Calculated properties

DFT (PBEsol) run on TiReS2Te2 in P3m1 finished: D(E) averaged from about 0.2 eV below to about 0.2 eV above EF = 0.766 states/eV per atom
DFT (PBEsol) run on Ni2Cu3 in C2/m, +2% biaxial strain in the (001) plane, other dimensions held (remark: doubtful) finished: D(E) averaged from about 0.2 eV below to about 0.2 eV above EF = 0.793 states/eV per atom
DFT (PBE) run on La2NiAlO6 in P4/mmm, at 5 GPa (remark: doubtful) finished: D(E) averaged from about 0.2 eV below to about 0.2 eV above EF = 0.104 states/eV per atom, spin polarization near EF = 2.39 %
DFT (PBE) run on Co2PtNiSi4 in Pm, +2% biaxial strain in the (010) plane finished: D(E) averaged from about 0.2 eV below to about 0.2 eV above EF = 0.334 states/eV per atom
RPBE run on cubic Laves phase ZrCo2 finished: D(E) averaged from about 0.2 eV below to about 0.2 eV above EF = 1.248 states/eV per atom, spin polarization near EF = -33.06 %, maximum spin magnetic moment on a single atom = 0.601 Bohr magnetons
DFT (PBEsol) run on Hf7Nb2 in P-6m2 finished: D(E) averaged from about 0.2 eV below to about 0.2 eV above EF = 1.012 states/eV per atom
DFT (LDA) run on tetrataenite (NiFe), +1% uniaxial strain along [001] finished: D(E) averaged from about 0.2 eV below to about 0.2 eV above EF = 0.756 states/eV per atom, Fermi-surface average of vF = 3.814 10⁵ m/s, spin polarization near EF = -5.44 %, maximum spin magnetic moment on a single atom = 2.268 Bohr magnetons, elastic strain energy = 0.716 meV/atom, uniaxial normal stress (compression negative) = 2.321 GPa; vs experiment: unstrained NiFe (alloy, Fm-3m): ordered moment 2.6 μB (for Fe, neutron diffuse scattering)
DFT (PBEsol) run on Fe2PtNi in Pmmm, +1% biaxial strain in the (001) plane finished: D(E) averaged from about 0.2 eV below to about 0.2 eV above EF = 0.642 states/eV per atom, Fermi-surface average of vF = 4.029 10⁵ m/s, spin polarization near EF = -44.59 %, maximum spin magnetic moment on a single atom = 2.715 Bohr magnetons, elastic strain energy = 3.172 meV/atom, average in-plane stress (σxx + σyy)/2 (tensile > 0) = 4.329 GPa
DFT (PBEsol) run on Ta3Nb3Sn2 in R32, on the lattice of Ta3Nb3Ge2 finished: D(E) averaged from about 0.2 eV below to about 0.2 eV above EF = 1.238 states/eV per atom
DFT (PBEsol) run on Ti3PtSi4 in Pm, -1.5% uniaxial strain along [001] finished: D(E) averaged from about 0.2 eV below to about 0.2 eV above EF = 0.646 states/eV per atom, elastic strain energy = 1.164 meV/atom, uniaxial normal stress (compression negative) = -1.401 GPa
PBE+D3(BJ) run on WZrS3Se in P3m1, +2.4% biaxial strain in the (0001) plane (remark: doubtful) finished: D(E) averaged from about 0.2 eV below to about 0.2 eV above EF = 0.242 states/eV per atom
DFT (PBE) run on CoCuSi4 in R-3m, at 4 GPa finished: D(E) averaged from about 0.2 eV below to about 0.2 eV above EF = 0.265 states/eV per atom
revPBE run on CoNiSi4 in P4/mmm, at 6 GPa finished: D(E) averaged from about 0.2 eV below to about 0.2 eV above EF = 0.176 states/eV per atom
DFT (PBE) run on CoAgGa2 in Amm2 finished: D(E) averaged from about 0.2 eV below to about 0.2 eV above EF = 0.499 states/eV per atom, Fermi-surface average of vF = 5.225 10⁵ m/s
PW91 run on ordered AuCl0.75Br0.25 in P4/mmm (remark: doubtful) finished: D(E) averaged from about 0.2 eV below to about 0.2 eV above EF = 0.224 states/eV per atom
DFT (LDA) run on Sr2TiRuO6 in P4/mmm, on the lattice of Sr2HfRuO6 finished: D(E) averaged from about 0.2 eV below to about 0.2 eV above EF = 0.410 states/eV per atom, maximum spin magnetic moment on a single atom = 0.000 Bohr magnetons